First-principles data

According to r2SCAN+rVV10, ordered PtS0.2Se1.2Te0.6 in P3m1, #156 ((0001) in-plane biaxial strain of +1%) has a computed bandgap of 0.00 eV.

At the PBE level, YSc2N3 (yttrium scandium nitride) in C2/m, #12 (uniaxial [010] strain of -0.75%) shows a computed bandgap of 0.00 eV.

At the WC level, intermetallic LiRhGa2 in Fm-3m, #225 shows a computed bandgap of 0.00 eV. Experiment gives LiRhGa2 (Fm-3m) a band gap of 0 eV (a metal, no gap).

According to PBE, CsLuO8S2 in C2/m, #12 has a computed bandgap of 5.59 eV.